With DFT-PBEsol, we obtain for CHf2N2Ti [P-3m1] a theoretical energy gap of 0.00 eV.
Calculations on InGa3AlAs5 [P1] with DFT-HSE06 yield a theoretical largest energy gap near the Fermi level of 1.018 eV and a theoretical electronic gap between occupied and empty levels of 1.018 eV.
With HSE06@PBE, we obtain for the (10-10) surface of wurtzite GaN [P63mc] (11.2 Å film) a theoretical energy gap of 2.65 eV. In the lab, bulk GaN (2H, P63mc) shows a band gap of 3.39 eV (direct).
Calculations on ordered HfSSe0.5Te0.5 [P3m1] with rVV10 yield a C44 of 9.98 GPa and a ν_VRH of 0.243.
With DFT-PBE, we obtain for F2NbS [P4/mmm] a lattice parameter a of 4.091 Å and a unit cell dimension c of 4.713 Å.
With DFT-PBE, we obtain for a Hf dopant on a Zr site (Hf_Zr) in COWZr [R3m] (substituted fraction x = 1/7) an average DOS within approximately ±0.4 eV of the Fermi level of 0.330 states/eV per atom.
Calculations on a freestanding sheet of Ga3S2Se with PBE+D3(BJ) yield an electron affinity (EA) of 3.78 eV.
With DFT-PBE, we obtain for the (110) surface of Na2ClF [P4/mmm] (13.3 Å film) an E_surf of 0.03 J/m^2.
With DFT-PBE, we obtain for Si substituting for Al in chalcopyrite CuAlS2 [I-42d] (1 in 8) a ΔE_sub of 2.87 eV.
With DFT-PBE, we obtain for a neutral N-on-C antisite defect (N_C) in CN3Ti4 [Pmmm] (vs. pure elements, 32 atoms/cell) (remark: doubtful: it includes the strain energy of another functional's geometry) an energy of formation of -1.78 eV.
Calculations on ordered W0.5Mo0.5Se2 [Pmma] with HSE06@PBE yield a theoretical energy gap of 1.21 eV. When W0.5Mo0.5Se2 (monolayer, P63/mmc) is measured, the optical gap is 1.65 eV (monolayer, 12 K, photoluminescence).
With DFT-PBEsol, we obtain for the (010) facet of ordered CdSe0.2Te0.8 [R3m] (slab thickness = 6.9 Å) a theoretical energy gap of 1.42 eV. In the lab, bulk CdSe0.2Te0.8 (alloy, F-43m) shows a band gap of 1.43 eV (photoluminescence).
With GW (G0W0@PBE), we obtain for Al4SbAs2P [P-42m] a theoretical energy gap of 1.17 eV.
With DFT-PBEsol, we obtain for a S dopant on an I site (S_I) in hexagonal lithium iodide (substituted fraction x = 1/18) a lattice parameter a of 4.517 Å, a unit cell dimension c of 7.113 Å, a mean dopant-site bond length (CN = 4) of 2.453 Å and a relative change in volume per atom of -2.373 %.
With HSE03, we obtain for a freestanding sheet of ordered SnS1.5Se0.5 [Pmc21] (thickness 1 layer) (remark: doubtful) an ionization potential (IP) of 6.85 eV.
Calculations on the (11-20) surface of NbS [P-6m2] (9.8 Å film) with WC yield an average DOS within approximately ±0.2 eV of the Fermi level of 0.793 states/eV per atom.
With PET-MAD-S 1.6 (machine-learned potential), we obtain for ordered Na0.5Li0.5C [Imm2] an average volume per atom of 15.3 Å³/atom.
Calculations on a sheet of Hf2Se3S with DFT-PBEsol yield an ionization potential (IP) of 5.62 eV.
With r2SCAN+rVV10, we obtain for a freestanding sheet of SbSc3Te6 an electron affinity (EA) of 4.99 eV.
With DFT-PBEsol, we obtain for the (110) facet of Cl3K2Rb [I4/mmm] (slab thickness = 12.7 Å) an E_surf of 0.12 J/m^2.
With DFT-PBE, we obtain for the (11-20) facet of yttrium cobaltite [R-3c] (slab thickness = 5.3 Å) an electron affinity (EA) of 4.53 eV.
Calculations on a freestanding sheet of CGePbTe [R3m] (2L) with DFT (LDA) yield a theoretical energy gap of 0.00 eV.
Calculations on Zn substituting for In in InGa2N3 [P63mc] (1 in 6) with MACE-MPA-0 (machine-learned potential) yield a ΔE_sub of -0.10 eV.
Calculations on the (100) surface of IrSbTe [Pca21] (12.8 Å film) with DFT-r2SCAN yield an electron affinity (EA) of 4.61 eV.
Calculations on a neutral W-on-Mo antisite defect (W_Mo) in C3MoW2 [P-6m2] (vs. pure elements, 24 atoms/cell) with LAK (remark: doubtful: it includes the strain energy of another functional's geometry) yield an energy of formation of -0.01 eV.
Calculations on the (010) facet of CdMgO3Zn [Cm] (slab thickness = 10.0 Å) with HSE06@PBE yield a theoretical energy gap of 2.85 eV.
With LAK, we obtain for a Zr dopant on a Ta site (Zr_Ta) (3-fold site) in AlC2Ta3 MAX phase (dopant: Zr, 16.7%) an average DOS within approximately ±0.4 eV of the Fermi level of 0.274 states/eV per atom.
Calculations on a neutral Mg vacancy (V_Mg) in KMgP [P4/nmm] (supercell size: 24 atoms) with DFT-r2SCAN (remark: doubtful: the moment doesn't fit the electron count, so bands are partly filled on this k-mesh) yield a net magnetic moment of the simulation cell (spin only) of 1.111 μB and a max. atomic spin moment m_s of 0.182 μB.
Calculations on the (010) facet of CN2Ta2W [Amm2] (slab thickness = 4.6 Å) with DFT-PBEsol yield an average DOS within approximately ±0.2 eV of the Fermi level of 0.968 states/eV per atom.
With DFT-PBEsol, we obtain for a neutral Si vacancy (V_Si) (next to 1 Si and 3 Sn) in Si2Sn [P3m1] (supercell size: 24 atoms) an avg. 1NN radial relaxation around the defect (+ outward, − inward) of -0.364 Å and a maximum change in position of a host atom of 0.422 Å.
With vdW-DF, we obtain for a Bi dopant on a Si site (Bi_Si) in Cu2HgSe4Si [I-4] (substituted fraction x = 1/4) (remark: doubtful: it includes the strain energy of another functional's geometry) a ΔE_sub of 0.92 eV.
Calculations on an Au dopant on a Co site (Au_Co) in fluorite-type cobalt disilicide [Fm-3m] (substituted fraction x = 1/8) with DFT (LDA) yield an average DOS within approximately ±0.4 eV of the Fermi level of 0.279 states/eV per atom.